Computed values

A sheet of Sn2VSe6 (+1.5% biaxial strain in its plane) was studied in PBE, where its total magnetic moment per atom equals 0.10 μ_B/atom. V2W2SSe7 (P3m1) was studied in PBE, where its total magnetic moment per atom equals 0.14 μ_B/atom. Within PBE+D3(BJ), tetragonal BiCeCl2Se2 (P4mm) is found to have a total magnetic moment per atom of 0.15 μ_B/atom. Within PBE, tetragonal Bi2IrMnO6 (P4mm) is found to have a total magnetic moment per atom of 0.43 μ_B/atom. Within PBE+U, tetragonal CuO6Pb2Te (I4/m) ((001) in-plane biaxial strain of +2%, no out-of-plane cell relaxation) is found to have a total magnetic moment per atom of 0.10 μ_B/atom. rhombohedral CoIr (R-3m) ((0001)-plane biaxial strain: -1.6%) was studied in WC, where its total magnetic moment per atom equals 0.00 μ_B/atom. Within LDA, tetragonal CoFe3 (P4/mmm) is found to have a total magnetic moment per atom of 2.28 μ_B/atom. In the lab, Fe0.75Co0.25 (alloy, Im-3m) shows a saturation moment per atom of 2.45 μB (magnetization). Within revPBE, B2 NiMn (Pm-3m) is found to have a total magnetic moment per atom of 2.17 μ_B/atom. orthorhombic Al2GdNiZn2 (Cmcm) was studied in PBE+U, where its total magnetic moment per atom equals 1.20 μ_B/atom. Within r²SCAN, Cs4Rb2Mn2O5 (C2/m) is found to have a total magnetic moment per atom of 0.00 μ_B/atom. rhombohedral B2CaCr2O7 (R-3c) was studied in PBE+U, where its total magnetic moment per atom equals 0.00 μ_B/atom. monoclinic HfMoO8V2 (P2) was studied in PBE, where its total magnetic moment per atom equals 0.33 μ_B/atom.